BLYP gives Co2OS (space group P-6m2) (at 5 GPa) a mean atomic volume of 10.7 Å^3/atom. PBEsol gives MoN (molybdenum mononitride) (space group P63/mmc, no. 194) (+0.8% [0001] uniaxial strain) a mean atomic volume of 9.9 Å^3/atom. In experiments on unstrained MoN (P63mc), the volume is 10.01 Å³/atom (diffraction).